DFT results

## PtSbSe (space group Pmn21)
r²SCAN results
atomic volume: 22.6 Å³/atom

## monoclinic WPbSSe₃ (space group Pm)
r2SCAN+rVV10 results
atomic volume: 24.7 Å³/atom

## Hf2NbSe3Te3 (space group P3m1)
rev-vdW-DF2 results
atomic volume: 26.0 Å³/atom

## Ag2CdSiS2Se2 (space group C2)
HSE06 results
atomic volume: 24.1 Å³/atom

## tetragonal PbLi₈ (space group I4/mmm)
PET-OMat-S (machine-learned potential) results
atomic volume: 19.5 Å³/atom

## orthorhombic Pb₈S₃O₂SeTe₂ (space group Pmm2)
PBEsol results
atomic volume: 27.0 Å³/atom

## A-type Y₂O₃, [11̄00] axis strained uniaxially by -3.6%
PET-OMat-S (machine-learned potential) results
atomic volume: 13.7 Å³/atom
measured: unstrained Y2O3 (Ia-3): volume = 14.81 Å³/atom (diffraction)

## cubic ZnNi₄Hf (space group F4̄3m)
SOGGA results
atomic volume: 12.2 Å³/atom

## W2RuPd2Si4 (space group P3m1)
OFR2 results
atomic volume: 16.3 Å³/atom

## monoclinic LuYCl₂Br₄ (space group C2), (001)-plane biaxial strain: -0.75%
PET-MAD-S 1.6+D3(BJ) (machine-learned potential) results
atomic volume: 32.6 Å³/atom

## orthorhombic Pd₂Ta₂GeSi (space group Pmc2₁)
r²SCAN results
atomic volume: 15.3 Å³/atom

## orthorhombic SnNb₂Ca₂Ge (space group Cmcm), [010] axis strained uniaxially by -1%
HSE06 results
atomic volume: 23.4 Å³/atom